Ta3TiC2P2 (P3m1) by optPBE-vdW → heat of formation -0.89 eV per atom
CaK2IBr3 (Cm), +2% uniaxial strain along [010] by PBEsol+D3(BJ) → calculated band gap Eg 3.49 eV
Mg4BaGe3 (P4/mmm) by r2SCAN (remark: without LO-TO splitting) → maximum zone-center phonon frequency (no LO-TO splitting) 314 cm⁻¹
InAl2P3 (I-4m2) by r2SCAN → GH 45.17 GPa, isotropic Young's modulus in the Voigt–Reuss–Hill (VRH) scheme 114.8 GPa, elastic modulus C11 153.8 GPa, elastic modulus C12 34.32 GPa, elastic modulus C13 62.90 GPa
N3Cl (Cmc21), at 4 GPa by TASK → calculated band gap Eg 2.76 eV
Sn2Ni3Cu3 (Fmmm), +3% biaxial strain in the (100) plane by HSE06 → density of electronic states g(E) within roughly 0.2 eV on either side of the Fermi level 0.364 states/eV per atom, average in-plane normal stress (+ tensile, − compressive) 1.069 GPa
PdBaGe3 (I4mm) by HISS → calculated band gap Eg 0.00 eV
HgCd5S2Te4 (P3m1) by PET-OMat-S (machine-learned potential) → volume 32.9 Å³ per atom
Pt2MgSi2 (C2/m) by HSE06 → density of electronic states g(E) within roughly 0.2 eV on either side of the Fermi level 0.228 states/eV per atom, GH 63.89 GPa, isotropic Young's modulus in the Voigt–Reuss–Hill (VRH) scheme 167.6 GPa, Poisson's ratio (Hill) 0.311, longitudinal sound velocity vl (polycrystalline) 4.946 km/s, transverse wave speed cT in a polycrystalline solid 2.589 km/s
Mg2K2PSb (P4mm) by TASK (remark: doubtful) → hole effective mass (harmonic mean over directions) 0.707 m0
MoNb3S8 (R3m), +3% biaxial strain in the (0001) plane, other dimensions held by optB88-vdW → density of electronic states g(E) within roughly 0.4 eV on either side of the Fermi level 0.722 states/eV per atom
In4AlSb5 (I-4m2) by HSE06 → heat of formation -0.23 eV per atom
CdCa2O3 (Immm) by MACE-MPA-0 (machine-learned potential) → volume 14.9 Å³ per atom
Hg4Zn3Se2Te5 (R3m) by r2SCAN (remark: without LO-TO splitting) → maximum zone-center phonon frequency (no LO-TO splitting) 213 cm⁻¹
Si3GeSn2 (P3m1) by r2SCAN (remark: without LO-TO splitting) → maximum zone-center phonon frequency (no LO-TO splitting) 460 cm⁻¹
chalcostibite CuSbS2 (Pnma), -1.5% biaxial strain in the (001) plane by r2SCAN0 → calculated band gap Eg 2.51 eV; vs observed: unstrained CuSbS2 (Pnma): band gap 1.5 eV (approximate)
Ca7MgSeSTe6 (Pm) by PBEsol → transverse wave speed cT in a polycrystalline solid 1.461 km/s, elastic-constant Debye temperature TD 149.9 K
LuBi2O4Cl (P4/mmm) by PET-OMat-S (machine-learned potential) → volume 16.8 Å³ per atom; vs observed: volume 16.18 Å³/atom (diffraction)
BaNiS3 (P63/mmc) by PBEsol → lowest q = 0 optical phonon frequency ν_opt (minus sign if imaginary) 30.49 cm⁻¹
SnZnBeSiAs4 (I-4) by HSE06 → calculated band gap Eg 1.32 eV
PtTiGe (P63/mmc) by LDA (remark: doubtful: it includes the strain energy of another functional's geometry) → heat of formation -0.77 eV per atom
AuNb4 (I4/m) by WC → density of electronic states g(E) within roughly 0.4 eV on either side of the Fermi level 1.005 states/eV per atom
VPd3Se4 (P-43m) by PBEsol → mass per unit volume 5.983 g cm⁻³, mean nearest-neighbour (NN) spacing 2.397 Å, lattice parameter along the a axis 5.753 Å, avg. NN distance at the Pd site (4 neighbors) 2.452 Å
Sr2AgAs (Fm-3m) by r2SCAN → heat of formation -0.83 eV per atom
Hg2CdSe2Te (Imm2), on the lattice of MgHg2Se2Te by PBEsol → lowest q = 0 optical phonon frequency ν_opt (minus sign if imaginary) 20.84 cm⁻¹
InAlS2 (C2/m) by r2SCAN (remark: without LO-TO splitting) → maximum zone-center phonon frequency (no LO-TO splitting) 534 cm⁻¹
AgLa3Mg2 (P4/mmm) by vdW-DF2 → density of electronic states g(E) within roughly 0.2 eV on either side of the Fermi level 1.083 states/eV per atom
Al2TiSr3O9 (P-3m1) by SG4 → density of electronic states g(E) within roughly 0.4 eV on either side of the Fermi level 0.557 states/eV per atom
CdZn4S4Se (Imm2) by PET-OMat-S (machine-learned potential) → compression modulus 62 GPa
Sn2Ni (I4/mcm) by LDA → volume 18.1 Å³ per atom
ZnCuAgSiSe4 (I-4), -0.5% biaxial strain in the (100) plane by r2SCAN → lowest q = 0 optical phonon frequency ν_opt (minus sign if imaginary) 46.74 cm⁻¹
VMgO3 (Cmcm), -3% uniaxial strain along [001] by HSE06 → distance from vanadium to the furthest atom in its first coordination sphere 1.638 Å, average Poisson strain 0.663 %